{"formula": "Mn2AlB2 MAB phase", "sg": "Cmmm", "case": "spins alternating (001) planes", "xc": "DFT (LDA)", "net magnetization [Bohr magnetons per atom]": 0.00}
{"formula": "Zr2N", "sg": "P4_2/mnm", "case": "-3% (001) biaxial strain", "xc": "DFT (PBEsol)", "density of states within about 0.2 eV of the Fermi energy [states/eV per atom]": 0.539, "energy relative to the unstrained structure [meV per atom]": 36.36, "average in-plane stress (tensile positive) [GPa]": -12.55}
{"formula": "MgCdSiGeO6", "sg": "R3", "xc": "DFT (PBE)", "remark": "doubtful: it includes the strain energy of another functional's geometry", "formation energy [eV atom⁻¹]": -1.89}
{"formula": "Pt2Ni3Cu5", "sg": "C2/m", "case": "under uniaxial strain of -1.5% in the [100] direction", "xc": "DFT (PBE)", "a [Å]": 4.402, "b lattice parameter [Å]": 13.15, "c [Å]": 4.491, "volumetric mass density [g/cm³]": 11.88, "nearest-neighbor distance averaged over all atoms [Å]": 2.551, "shortest Ni–X distance (X in the first shell) [Å]": 2.543}
{"formula": "IrCo2Al6", "sg": "P4/mmm", "case": "pressurized to 4 GPa", "xc": "DFT (PBE)", "atomic volume [Å³/atom]": 15.3}
{"formula": "BaSrZr2O6", "sg": "Pmm2", "xc": "DFT (PBEsol)", "a [Å]": 4.152, "b lattice parameter [Å]": 8.296, "c [Å]": 4.171, "volumetric mass density [g/cm³]": 5.818, "nearest-neighbor distance averaged over all atoms [Å]": 2.206}
{"formula": "HgZnS2", "sg": "R3m", "case": "pressurized to 2 GPa", "xc": "PET-MAD-S 1.6+D3(BJ) (machine-learned potential)", "atomic volume [Å³/atom]": 21.6}
{"formula": "VGeSi", "sg": "Fdd2", "case": "under uniaxial strain of +1.5% in the [100] direction", "xc": "DFT (PBEsol)", "atomic volume [Å³/atom]": 13.6}
{"formula": "TaTe2", "case": "two-dimensional crystal", "xc": "DFT (PBE)", "remark": "without LO-TO splitting", "highest phonon wavenumber at q = 0 (without LO–TO splitting) [1/cm]": 217}
{"formula": "trigonal GeSb4Te7", "case": "+3% (0001) biaxial strain", "xc": "DFT (LDA)", "remark": "doubtful: the gap is so narrow that the bands may be crossed or inverted", "calculated direct band gap [eV]": 0.036}
{"formula": "BaSeO4", "sg": "F-43m", "case": "pressurized to 10 GPa", "xc": "WC", "calculated direct band gap [eV]": 3.527}
{"formula": "Cu2InAlO4", "sg": "Imm2", "case": "-3% (100) biaxial strain", "xc": "DFT (PBEsol)", "m_e* [m_e]": 0.61}
{"formula": "GaN", "case": "under uniaxial strain of +0.5% in the [11-20] direction", "observed": "unstrained GaN (P63mc): volume = 11.52 Å³/atom (diffraction)", "xc": "Tersoff (force field)", "atomic volume [Å³/atom]": 11.4}
{"formula": "SnV4Ge5", "sg": "Imm2", "xc": "DFT (PBEsol)", "atomic volume [Å³/atom]": 17.1}
{"formula": "La4Al3FeO12", "sg": "Im-3m", "xc": "SevenNet-0 (machine-learned potential)", "atomic volume [Å³/atom]": 11.4}
{"formula": "Hf6C5", "sg": "C2/m", "xc": "DFT (LDA)", "remark": "doubtful: it includes the strain energy of another functional's geometry", "formation energy [eV atom⁻¹]": -0.99}
{"formula": "WNb", "sg": "Cmmm", "xc": "DFT (LDA)", "remark": "without LO-TO splitting", "highest phonon wavenumber at q = 0 (without LO–TO splitting) [1/cm]": 240}
{"formula": "SiWO5", "sg": "Pm", "xc": "hybrid DFT (HSE06)", "calculated direct band gap [eV]": 4.058}
{"formula": "In5Sn", "sg": "R32", "case": "-1% (0001) biaxial strain", "xc": "DFT (PBEsol)", "calculated band gap E_g [eV]": 0.00}
{"formula": "B4NP3", "sg": "Pmm2", "xc": "DFT (PBE)", "m_e* [m_e]": 0.39}
{"formula": "Ge3Ta5C5Sn3", "sg": "P3m1", "case": "at 8 GPa", "xc": "rev-vdW-DF2", "atomic volume [Å³/atom]": 16.6}
{"formula": "Mg3Cd5S7Se", "sg": "P3m1", "xc": "optB88-vdW", "remark": "doubtful: it includes the strain energy of another functional's geometry", "formation energy [eV atom⁻¹]": -1.05}
{"formula": "Zn2C", "sg": "Pnnm", "xc": "DFT (PBEsol)", "volumetric mass density [g/cm³]": 6.479, "nearest-neighbor distance averaged over all atoms [Å]": 2.008, "a [Å]": 4.712, "b lattice parameter [Å]": 4.747, "c [Å]": 3.272, "⟨d_NN⟩ (Zn site, 3-fold coordination) [Å]": 2.078}
{"formula": "MnCo3PbGe3", "sg": "R3", "xc": "MACE-MPA-0 (machine-learned potential)", "lowest optical-branch frequency at the BZ center (negative for an imaginary mode) [1/cm]": 79.19}
{"formula": "CdIn2S4", "sg": "Fd-3m", "xc": "DFT (PBEsol)", "formation energy [eV atom⁻¹]": -0.63}
{"formula": "Ni5Al3", "sg": "Cmmm", "case": "-1% biaxial strain in the (001) plane", "observed": "unstrained Ni5Al3 (Cmmm): density = 6.7 g/cm³", "xc": "DFT (PBEsol)", "a [Å]": 6.515, "b lattice parameter [Å]": 7.315, "c [Å]": 3.757, "volumetric mass density [g/cm³]": 6.944, "nearest-neighbor distance averaged over all atoms [Å]": 2.413, "shortest Ni–X distance (X in the first shell) [Å]": 2.371}
{"formula": "NaScZn4N4", "sg": "P2/m", "xc": "hybrid DFT (HSE06)", "calculated band gap E_g [eV]": 2.09}
{"formula": "Mg2ZrSiO6", "sg": "R3", "xc": "hybrid DFT (HSE06)", "calculated band gap E_g [eV]": 6.44}
{"formula": "NaCu7O4", "sg": "C2/m", "xc": "MACE-MPA-0 (machine-learned potential)", "lowest optical-branch frequency at the BZ center (negative for an imaginary mode) [1/cm]": 37.18}
{"formula": "Pb2HfTiO6", "sg": "P4mm", "xc": "DFT (PBE)", "lowest optical-branch frequency at the BZ center (negative for an imaginary mode) [1/cm]": -62.97, "average high-frequency dielectric constant": 6.447, "direction-averaged n(0)": 2.539, "n_e − n_o": -0.095}
{"formula": "2H-TaS2", "observed": "plasma energy = 2.98 eV (single crystal, in the basal plane, in-plane reflectivity), plasma energy = 2.98 eV (roughly, in the basal plane, from the integrated optical conductivity, on a single crystal)", "xc": "PBE+D3(BJ)", "density of states within about 0.2 eV of the Fermi energy [states/eV per atom]": 0.739, "ħω_p (directional average) [eV]": 3.169, "in-plane Drude plasma frequency [eV]": 3.738, "c-axis Drude plasma frequency [eV]": 1.474, "(ρλ)_avg over directions [10⁻¹⁶ Ω m²]": 15.49, "ρ_0λ within the basal plane [10⁻¹⁶ Ω m²]": 11.09}
{"formula": "In2GaAlO6", "sg": "P-6m2", "case": "-0.5% biaxial strain in the (0001) plane", "xc": "DFT (PBEsol)", "atomic volume [Å³/atom]": 11.4}